Computed values

Compound  Space group  Case  expt.  Method  Remark  Incompressibility [GPa]
L12 PtNi3  -  -  -  DFT (PBE)  -  204
BCT-ZnO  -  -  ZnO (zincite, P63mc): bulk modulus 143.5 GPa (single crystal, 298 K, adiabatic)  PBE+D3(BJ)  -  126
rutile SnO2  #136  initial structure: Imma  bulk modulus 218 GPa (cassiterite, isothermal)  r2SCAN meta-GGA  -  207
kappa-carbide Fe3AlC  -  -  -  r2SCAN meta-GGA  doubtful  175
OsPt2Ni  #123  -  -  PET-OMat-S (machine-learned potential)  -  261
CrTeO6  #99  -  -  PET-OMat-S (machine-learned potential)  -  122
mackinawite (FeS)  -  constrained to the FeSe lattice  unstrained FeS (P-62c): bulk modulus 82 GPa (300 K, compression data)  rVV10  doubtful  22
CaZn2PSb  #47  -  -  PET-MAD-S 1.6 (machine-learned potential)  -  56
YOs3AlSi  #194  -  -  MACE-MPA-0 (machine-learned potential)  -  198
In4SeS3  #6  -  -  PET-OMat-S (machine-learned potential)  doubtful: it relaxed to a cell whose proportions differ from the given one's by over 8%  19
Pb3Si5  #8  -  -  PET-MAD-S 1.6 (machine-learned potential)  -  49
TaCoGe2Si2  #160  -  -  MACE-MPA-0 (machine-learned potential)  -  143